DFT results

- melilite-type strontium magnesium disilicate, (001) surface, atoms: as cut: r2SCAN+rVV10 semilocal ionisation potential IP = E_vac − EV 1.44 eV, electron affinity (semilocal DFT) -3.77 eV
- monoclinic Nb3InO9 [No. 11], (10-2) surface: r2SCAN+rVV10 (remark: about 0.4 eV less on a face of like energy; the crystal distorts in a learned potential) semilocal ionisation potential IP = E_vac − EV 7.89 eV, electron affinity (semilocal DFT) 4.84 eV
- 3R-ScAgO2, (11-20) surface, against: GaN: r2SCAN semilocal ionisation potential IP = E_vac − EV 4.97 eV, electron affinity (semilocal DFT) 2.42 eV
- BaGaH5 [Pmn21], (001) surface, atoms: as cut: r2SCAN semilocal ionisation potential IP = E_vac − EV 6.85 eV, electron affinity (semilocal DFT) 3.26 eV
- Rb3SbSe3 [P213], (100) surface, atoms: as cut: r2SCAN+rVV10 semilocal ionisation potential IP = E_vac − EV 4.26 eV, electron affinity (semilocal DFT) 1.62 eV
- monoclinic Ga2Sr3O6 [No. 4], (001) surface: r2SCAN+rVV10 semilocal ionisation potential IP = E_vac − EV 4.95 eV, electron affinity (semilocal DFT) 1.32 eV
- tetragonal Ga2ZnGeAs4 [No. 121], (110) surface, atoms: as cut: r2SCAN+rVV10 (remark: from the mean of two faces 0.4 eV apart) semilocal ionisation potential IP = E_vac − EV 5.11 eV, electron affinity (semilocal DFT) 4.28 eV
- InP (indium phosphide), (110) surface: r2SCAN+rVV10 semilocal ionisation potential IP = E_vac − EV 5.38 eV, electron affinity (semilocal DFT) 4.32 eV; vs experiment: ionisation energy 5.85 eV ((110) face, photoemission), electron affinity 4.38 eV (single crystal, (110) face, photoelectric threshold minus gap)